- LaSbOSe2 (space group Pmn21): r2SCAN computed least direct gap 0.41 eV [measured: LaSbOSe2 (P4/nmm): band gap = 1.0 eV (powder, diffuse reflectance)]
- ThClF3 (space group Cmcm): HSE06 computed least direct gap 6.56 eV, density 6.51 g/cm³, energy above competing phases 91 meV/atom
- beta-BaZn2As2 (space group I4/mmm): HSE06 computed least direct gap 0.82 eV
- ThOS (space group P4/nmm): HSE06 computed least direct gap 2.00 eV, density 8.80 g/cm³, energy above competing phases -107 meV/atom [measured: band gap = 2.22 eV (single crystal, single-crystal optical absorption), density = 8.78 g/cm³ (tetragonal)]
- CdCo2O4 (space group Fd-3m): HSE06 computed least direct gap 3.87 eV
- Cs2NiVF6 (space group Fm-3m): r2SCAN+U computed least direct gap 3.37 eV
- CdGeP2 chalcopyrite: r2SCANh computed least direct gap 1.79 eV, density 4.59 g/cm³ [measured: band gap = 1.72 eV, density = 4.48 g/cm³ (chalcopyrite)]
- SrCuSeF (space group P4/nmm): HSE06 computed least direct gap 2.49 eV [measured: SrCuSeF (P4/nmm): band gap = 2.8 eV (film, UV-vis-NIR optical transmission)]
- Rb2Pd3Te4 (space group Fmmm): HSE06 computed least direct gap 1.23 eV
- Ba(OH)Cl·2H2O (space group P4/nmm): PBEsol computed least direct gap 5.05 eV
- Ho(OH)3 (space group Imm2): HSE06 (remark: 4f levels left out) computed least direct gap 6.39 eV
- AgMnCl3 (space group R3c): HSE06 computed least direct gap 4.45 eV